Calculated properties

TaAl₅ (space group P6₃22, no. 182) by PET-OMat-S (machine-learned potential) -> atomic volume 16 Å³ per atom
K₂WO₄ (potassium tungstate) (space group C2/m, no. 12), (001)-plane biaxial strain: +0.8% by PET-OMAD-S (machine-learned potential) -> atomic volume 18 Å³ per atom [lab value: unstrained K2WO4 (C2/m): volume = 18.36 Å³/atom (diffraction)]
RuCo₂NiSi₈ (space group Cmmm, no. 65), pressurized to 10 GPa by CHGNet 0.3.0 (machine-learned potential) (remark: doubtful: it relaxed to a cell whose proportions differ from the given one's by over 8%) -> atomic volume 13 Å³ per atom
NbSTe (space group R3m, no. 160) by LDA -> atomic volume 22 Å³ per atom
AlTaO₄ (aluminum tantalate) (space group I4₁md, no. 109) by CHGNet 0.3.0 (machine-learned potential) -> atomic volume 11 Å³ per atom [lab value: AlTaO4 (C2/m): volume = 11.73 Å³/atom (diffraction)]
alpha-quartz silica, (0001)-plane biaxial strain: +0.75% by PET-OMat-S (machine-learned potential) -> atomic volume 13 Å³ per atom [lab value: unstrained SiO2 (P3221): volume = 12.57 Å³/atom (diffraction)]
rock-salt NbC (space group Fm-3m) by SevenNet-0 (machine-learned potential) -> atomic volume 11 Å³ per atom [lab value: volume = 11.16 Å³/atom (diffraction)]
Pb₂HfTiO₆ (space group Fm-3m, no. 225) by r²SCAN -> atomic volume 13 Å³ per atom
InGaAl2O6 (space group R3), -2% uniaxial strain along [0001] by r²SCAN+D3(BJ) -> atomic volume 10 Å³ per atom
NaLiPd₆ (space group C2/m, no. 12) by PET-OMat-S (machine-learned potential) -> atomic volume 15 Å³ per atom
In₂NP (space group R3m, no. 160) by PET-MAD-S 1.6 (machine-learned potential) -> atomic volume 20 Å³ per atom
Ni₉Al₂Ge (space group P4/mmm, no. 123), (100)-plane biaxial strain: +2.25% by PBEsol -> atomic volume 11 Å³ per atom
MgI₂ (magnesium iodide) (space group R-3m, no. 166), (0001)-plane biaxial strain: -0.8% by PBE+D3(BJ) -> atomic volume 33 Å³ per atom [lab value: unstrained MgI2 (P-3m1): volume = 34.18 Å³/atom (150 K, diffraction)]
Zn₂SSe (space group P3m1, no. 156), uniaxial strain ε = -1.5% along [0001] by PBEsol -> atomic volume 21 Å³ per atom
ThSi₂ (thorium disilicide) (space group I4/mmm, no. 139) by LDA -> atomic volume 20 Å³ per atom [lab value: ThSi2 (P6/mmm): volume = 20.38 Å³/atom (diffraction)]
rock-salt ZrN (space group Fm-3m) by PBEsol -> atomic volume 12 Å³ per atom [lab value: volume = 11.99 Å³/atom (diffraction)]